Computed values

## Cu6SnWSeS7 (space group R3m)
r2SCAN results
density: 5.065 g cm⁻³
average distance from each atom to its closest neighbor: 2.301 angstrom
length of lattice vector a: 7.697 angstrom
c-axis lattice parameter: 18.92 angstrom
average bond length from Se to its 4 closest atoms: 2.442 angstrom
average bond length from S to its 4 closest atoms: 2.321 angstrom

## AlBaAs₂O₈ (space group P3̄m1, trigonal)
r2SCAN results
density: 4.136 g cm⁻³
average distance from each atom to its closest neighbor: 1.791 angstrom
length of lattice vector a: 5.310 angstrom
c-axis lattice parameter: 7.268 angstrom
mean distance between the arsenic site and the 4 closest atoms: 1.675 angstrom

## Pb₃Cd₂S₂Te₃ (space group R3m, rhombohedral)
r2SCAN results
density: 5.847 g cm⁻³
average distance from each atom to its closest neighbor: 2.829 angstrom
length of lattice vector a: 4.436 angstrom
c-axis lattice parameter: 64.67 angstrom
mean distance between the lead site and the 4 closest atoms: 3.082 angstrom

## Al₂In₃SbSe₆ (space group C2/m, monoclinic)
r2SCAN results
density: 5.474 g cm⁻³
average distance from each atom to its closest neighbor: 2.760 angstrom
length of lattice vector a: 6.773 angstrom
lattice parameter b: 11.63 angstrom
c-axis lattice parameter: 7.968 angstrom
lattice parameter β (conventional cell): 106.1 deg

## Ga₂RuLi (space group Fm3̄m, cubic)
r2SCAN results
density: 7.604 g cm⁻³
average distance from each atom to its closest neighbor: 2.599 angstrom
length of lattice vector a: 6.001 angstrom
mean distance between the ruthenium site and the 8 closest atoms: 2.599 angstrom
observed: a = 6.077 Å (diffraction)

## CuAu-type RhMn
r2SCAN results
density: 9.484 g cm⁻³
average distance from each atom to its closest neighbor: 2.618 angstrom
length of lattice vector a: 3.022 angstrom
c-axis lattice parameter: 3.026 angstrom
mean distance between the manganese site and the 12 closest atoms: 2.753 angstrom
observed: a = 2.779, c = 3.56 Å (diffraction)

## Cu₃AuO₂ (space group P2, monoclinic)
r2SCAN results
density: 8.359 g cm⁻³
average distance from each atom to its closest neighbor: 1.874 angstrom
length of lattice vector a: 4.369 angstrom
lattice parameter b: 4.300 angstrom
c-axis lattice parameter: 8.885 angstrom
lattice parameter β (conventional cell): 92.80 deg

## Rb6H4IBr (space group C2/m)
r2SCAN results
density: 2.997 g cm⁻³
average distance from each atom to its closest neighbor: 3.131 angstrom
length of lattice vector a: 23.73 angstrom
lattice parameter b: 4.547 angstrom
c-axis lattice parameter: 7.874 angstrom
lattice parameter β (conventional cell): 109.3 deg

## Sn₄AsI₂Br₃ (space group C2/m, monoclinic)
HSE06 results
density: 4.852 g cm⁻³
average distance from each atom to its closest neighbor: 3.006 angstrom
length of lattice vector a: 19.35 angstrom
lattice parameter b: 4.371 angstrom
c-axis lattice parameter: 8.660 angstrom
lattice parameter β (conventional cell): 102.8 deg

## K₂CN₂ (potassium carbodiimide) (space group C2/m, monoclinic)
HSE06 results
density: 2.140 g cm⁻³
average distance from each atom to its closest neighbor: 1.855 angstrom
length of lattice vector a: 5.797 angstrom
lattice parameter b: 5.737 angstrom
c-axis lattice parameter: 5.848 angstrom
lattice parameter β (conventional cell): 109.4 deg
observed: a = 5.788, b = 5.703, c = 5.786 Å (powder X-ray diffraction, on the paper's own axes)

## NbTiHfGe (space group P4mm, tetragonal)
r2SCAN results
density: 9.200 g cm⁻³
average distance from each atom to its closest neighbor: 2.822 angstrom
length of lattice vector a: 3.427 angstrom
c-axis lattice parameter: 6.024 angstrom
mean distance between the germanium site and the 14 closest atoms: 3.026 angstrom

## In2AsP (space group Cm)
r2SCAN results
density: 5.142 g cm⁻³
average distance from each atom to its closest neighbor: 2.582 angstrom
length of lattice vector a: 15.73 angstrom
lattice parameter b: 4.241 angstrom
c-axis lattice parameter: 7.340 angstrom
lattice parameter β (conventional cell): 117.8 deg

## Ta₂HfO₇ (space group Pa3̄, cubic)
r2SCAN results
density: 5.566 g cm⁻³
average distance from each atom to its closest neighbor: 1.857 angstrom
length of lattice vector a: 9.199 angstrom
mean distance between the tantalum site and the 4 closest atoms: 1.845 angstrom

## MoZrC (space group P31m, trigonal)
r2SCAN results
density: 7.682 g cm⁻³
average distance from each atom to its closest neighbor: 2.181 angstrom
length of lattice vector a: 5.454 angstrom
c-axis lattice parameter: 5.015 angstrom
mean distance between the zirconium site and the 3 closest atoms: 2.297 angstrom

## TlNaS₂ (space group P6̄m2, hexagonal)
r2SCAN results
density: 4.585 g cm⁻³
average distance from each atom to its closest neighbor: 2.584 angstrom
length of lattice vector a: 4.553 angstrom
c-axis lattice parameter: 5.879 angstrom
mean first-shell distance at the S site: 2.136 angstrom

## LaTeF (space group P4/nmm, tetragonal)
r2SCAN results
density: 6.684 g cm⁻³
average distance from each atom to its closest neighbor: 2.843 angstrom
length of lattice vector a: 4.324 angstrom
c-axis lattice parameter: 7.587 angstrom
shortest La nearest-neighbor distance: 2.626 angstrom

## Nb₂CSi (space group Pmm2, orthorhombic)
r2SCAN results
density: 6.435 g cm⁻³
average distance from each atom to its closest neighbor: 2.365 angstrom
length of lattice vector a: 2.895 angstrom
lattice parameter b: 3.057 angstrom
c-axis lattice parameter: 6.588 angstrom
mean first-shell distance at the Nb site: 2.242 angstrom

## CdAsBr (space group P2₁/m, monoclinic)
rVV10 results
density: 5.046 g cm⁻³
average distance from each atom to its closest neighbor: 2.625 angstrom
average bond length from As to its 3 closest atoms: 2.578 angstrom

## WTe₂ (tungsten telluride) (space group P6̄m2, hexagonal)
r²SCAN+rVV10 results
density: 9.154 g cm⁻³
average distance from each atom to its closest neighbor: 2.722 angstrom
length of lattice vector a: 3.538 angstrom
c-axis lattice parameter: 22.05 angstrom
mean distance between the tungsten site and the 6 closest atoms: 2.722 angstrom
observed: WTe2 (orthorhombic, Pmn21): density 9.43 g/cm³ (298 K)

## SrAuSb (space group P-6m2)
r2SCAN results
density: 7.847 g cm⁻³
average distance from each atom to its closest neighbor: 2.975 angstrom
length of lattice vector a: 4.673 angstrom
c-axis lattice parameter: 4.547 angstrom
mean distance between the antimony site and the 3 closest atoms: 2.698 angstrom

## TiSrN₂ (space group P4/nmm, tetragonal)
r2SCAN results
density: 4.663 g cm⁻³
average distance from each atom to its closest neighbor: 2.081 angstrom
length of lattice vector a: 3.884 angstrom
c-axis lattice parameter: 7.720 angstrom
mean first-shell distance at the Sr site: 2.610 angstrom
observed: a = 3.88, c = 7.699 Å (powder X-ray diffraction)

## Pb₄GeSe₃Te₂ (space group R3m, rhombohedral)
HSE06 results
density: 7.772 g cm⁻³
average distance from each atom to its closest neighbor: 3.066 angstrom
length of lattice vector a: 4.375 angstrom
c-axis lattice parameter: 53.88 angstrom
mean distance between the germanium site and the 6 closest atoms: 2.919 angstrom

## BiSbAlS₄Cl (space group Cm, monoclinic)
r²SCAN+D3(BJ) results
density: 4.868 g cm⁻³
average distance from each atom to its closest neighbor: 2.527 angstrom
length of lattice vector a: 12.01 angstrom
lattice parameter b: 3.717 angstrom
c-axis lattice parameter: 9.003 angstrom
lattice parameter β (conventional cell): 117.7 deg

## Sb2Te (space group P4/nmm)
r²SCAN+D3(BJ) results
density: 6.469 g cm⁻³
average distance from each atom to its closest neighbor: 3.005 angstrom
length of lattice vector a: 3.793 angstrom
c-axis lattice parameter: 13.24 angstrom
mean first-shell distance at the Sb site: 3.676 angstrom